Simulation summary

According to r2SCAN, GdOs2Al2B (P4/mmm) has a real dielectric function ε1(633 nm) of 2.5 and an Im(ε) at 633 nm of 14.
According to r2SCAN, Zr3Co2Zn3 (P-62m) has a bare plasma frequency ωpl of 3.08 eV, an rms band velocity at the Fermi level of 2.96 ×10⁵ m/s, a product of resistivity and mean free path of 16.5 ×10⁻¹⁶ Ω m², a plasma frequency along the direction where it is lowest of 2.82 eV, a maximum plasma energy ħω_p of 3.54 eV and a figure of merit ρλ along the optimal transport axis of 13.6 ×10⁻¹⁶ Ω m².
According to r2SCAN, Ba2Ni4Ga3Ge (P-4m2) has an interband part of Im ε(ω) at a photon energy of 3 eV of 6.8 and an interband part of Im ε(ω) at a photon energy of 5 eV of 5.3.
At the HSE06 level, Ta2PdTe5 (Cmcm) shows a calculated band gap of 0.00 eV.
At the r2SCAN+rVV10 level, C16H16BrF3O2 (P21) shows a mean C Bader volume of 8.7 Å³, a mean H Bader volume of 6.6 Å³, a mean O Bader volume of 15.7 Å³, a mean Br Bader volume of 37.2 Å³ and a mean F Bader volume of 14.2 Å³.
According to r2SCAN, Ca2Ni2Au (Immm) has a mean Ca Bader volume of 13.9 Å³, a mean Ni Bader volume of 19.8 Å³ and a mean Au Bader volume of 28.7 Å³.
At the r2SCAN level, BaAu2Sn2 (I4/mmm) shows a volume per atom of 26.8 Å³/atom. Measurements on BaAu2Sn2 (P4/nmm) find a volume of 25.76 Å³/atom (273 K, diffraction).
At the r2SCAN level, Fr2CuF8 (I4/mmm) shows a nearest-neighbour F–F distance of 1.43 Å, a nearest-neighbour Cu–F distance of 1.78 Å and a nearest-neighbour Fr–F distance of 3.24 Å.
According to r2SCAN + SOC, Ga(SO4)F (P-1) has a spin splitting ΔEVB of 0.00 meV, a VB spin-splitting coefficient α of 0.00 eV Å, a spin splitting of the conduction band of 0.00 meV and a conduction-band spin-splitting coefficient α of 0.00 eV Å.
At the r2SCAN shifted to the HSE06 gap level, Ra2CuScO4 (P4/mmm) shows a direct absorption edge (α = 1 μm⁻¹) of 3.79 eV, a calculated offset of the absorption onset above the band gap of 0.14 eV, a direct absorption edge (α = 10 μm⁻¹) of 4.72 eV, an α at 589 nm (direct transitions only) of 0.00 per μm and an ideal PCE at 0.5 μm absorber thickness (direct transitions only) of 0.3 %.
According to r2SCAN, the 193Ir Mössbauer spectrum of Zr2RuIr3Si4 (P-4m2) has an average isomer shift relative to Ir metal of 1.06 mm/s.
At the r2SCAN level, CrMnIr6 (P4/mmm) shows an elastic constant C11 of 602 GPa, an elastic constant C12 of 106 GPa, an elastic constant C13 of 209 GPa, an elastic constant C33 of 508 GPa, an elastic constant C44 of 250 GPa and an elastic constant C66 of 148 GPa.
At the r2SCAN+U level, mangangordonite (MnAl2(PO4)2(OH)2·8H2O) shows an elastic shear modulus of 33.6 GPa, a Young's modulus of 84.7 GPa, a transverse contraction ratio of 0.26, a mass density of 2.35 g/cc, a K of 56.5 GPa and a universal elastic anisotropy index of 0.77.
At the r2SCAN level, Ba2Ag7Zn (P-4m2) shows an interband part of Im ε(ω) at a photon energy of 0.5 eV of 71, an interband part of Im ε(ω) at a photon energy of 0.75 eV of 47, an interband part of Im ε(ω) at a photon energy of 1 eV of 32, an interband part of Im ε(ω) at a photon energy of 1.25 eV of 23, an interband part of Im ε(ω) at a photon energy of 1.5 eV of 21 and an interband part of Im ε(ω) at a photon energy of 2 eV of 15.
At the r2SCAN+rVV10 shifted to the HSE06 gap level, C26H18Cl6FeN10S2 (P-1) shows a calculated offset of the absorption onset above the band gap of 0.02 eV, a direct absorption edge (α = 10 μm⁻¹) of 2.86 eV, an α at 589 nm (direct transitions only) of 0.00 per μm and an ideal PCE at 0.5 μm absorber thickness (direct transitions only) of 9.1 %.
According to r2SCAN+rVV10, CsPbAsCl6 (P312) has a formation energy from the elements of -1.34 eV atom⁻¹.
At the r2SCAN level, BaLa2TiN4 (Cmcm) shows an E above hull of 35 meV/atom, an E_coh per atom of 5.71 eV atom⁻¹ and a mass density of 5.89 g/cc.
According to r2SCAN, ZrTiPd2Cu2In2 (P-4m2) has an absorption cross section per unit volume of a small sphere in water from 400 to 700 nm of 14 μm²/μm³ and an absorption cross section per unit volume of a small sphere in water from 700 to 1350 nm of 5.8 μm²/μm³.
At the r2SCAN level, Sr3Rh7Ga2 (R-3m) shows an absorption cross section per unit volume of a small sphere in water from 400 to 700 nm of 19 μm²/μm³ and an absorption cross section per unit volume of a small sphere in water from 700 to 1350 nm of 3.7 μm²/μm³.
According to r2SCAN+rVV10, Tl2OsBr2Cl4 (C2/m) has a volume per atom of 26.7 Å³/atom.
At the r2SCAN level, ordered La2Ge0.5Si0.5 (C2/c) shows a formation energy from the elements of -0.61 eV atom⁻¹.
According to r2SCAN, Na4Zr2Si3O12 (R-3c) has an elastic shear modulus of 62.0 GPa, a Young's modulus of 155 GPa, a transverse contraction ratio of 0.25, a mass density of 3.39 g/cc, a K of 96.3 GPa and a universal elastic anisotropy index of 0.40.
At the r2SCAN level, RaHf(BO3)2 (R-3c) shows an EFG tensor eigenvalue Vzz for B of 2.71 ×10²¹ V/m², a quadrupole asymmetry parameter for boron of 0.00, a magnitude of the B quadrupole coupling constant of 2.66 MHz, a maximum boron nuclear quadrupole resonance (NQR) frequency of 1.33 MHz, an EFG tensor eigenvalue Vzz for O of -5.70 ×10²¹ V/m² and a quadrupole asymmetry parameter for oxygen of 0.92.
At the r2SCAN level, LaMg3 (P63/mmc) shows an elastic shear modulus of 15.2 GPa, a Young's modulus of 39.9 GPa, a transverse contraction ratio of 0.32, a mass density of 3.19 g/cc, a K of 36.4 GPa and a universal elastic anisotropy index of 0.51.